Calculated properties

cubic CeO₂ (+4.5% uniaxial strain along [111], other dimensions held) was studied in DFT (PBE), where its theoretical direct gap E_g,dir equals 1.804 eV. In the lab, unstrained CeO2 (cubic fluorite, Fm-3m) shows a smallest direct gap of 3.27 eV (powder, UV-vis absorption).
Within PBE+D3(BJ), PbSb4Te7 (space group P-3m1) (remark: doubtful: the gap is so narrow that the bands may be crossed or inverted) is found to have a theoretical direct gap E_g,dir of 0.030 eV.
anti-CdCl2-type Cs2O (space group R-3m) (at 4 GPa) was studied in DFT (PBE), where its theoretical direct gap E_g,dir equals 2.524 eV. In experiments on Cs2O (R-3m) at ambient pressure, the smallest direct gap is 2.2 eV (powder, 4.2 K, optical absorption).
Within PBEsol+D3(BJ), Ga₃PAsSb (space group #44) is found to have a theoretical direct gap E_g,dir of 0.320 eV.